Simulation summary

As2CaO8Rb3 (space group C2/m, #12) by HSE06 -> size of the largest magnetic moment inside any oxygen atomic sphere 0.40 μ_B
C2H7O8P2Yb (space group P-1) by r2SCAN+rVV10 -> mean atomic volume 9.9 Å³ per atom [expt.: volume = 10.39 Å³/atom (173 K, diffraction)]
InLa2Rh2 (space group P4/mbm, #127) by r2SCAN -> incompressibility 86 GPa
La2PdAu3Si4 (space group P-4m2) by r2SCAN -> Re(ε) at 633 nm 4.0, imaginary dielectric function ε2(633 nm) 19
Bi3RuO7 (space group C2221) by r2SCAN shifted to the HSE06 gap -> index of refraction along a at a wavelength of 589 nm 2.41, refractive index at 589 nm for light polarized along b 1.92, refractive index along the c axis at 589 nm 1.81
BaCoRuP2 (space group I-4m2) by r2SCAN -> mean atoms-in-molecules (AIM) charge on Ba 1.32 e, mean atoms-in-molecules (AIM) charge on Co 0.16 e, mean atoms-in-molecules (AIM) charge on Ru -0.12 e, mean atoms-in-molecules (AIM) charge on P -0.68 e
HfSnSe3 (space group Pnma) by r2SCAN+rVV10 -> incompressibility 29 GPa
LaPt2Y2 (space group P4/mbm, #127) by r2SCAN -> ħω_p 3.08 eV, Fermi velocity vF (rms) 3.04 ×10⁵ m/s, ρ0λ product 17.1 ×10⁻¹⁶ Ω m², lowest free-carrier plasma energy 3.05 eV, ωp,max 3.14 eV, product of bulk resistivity and mean free path (ρ0λ) along the optimal axis 15.6 ×10⁻¹⁶ Ω m²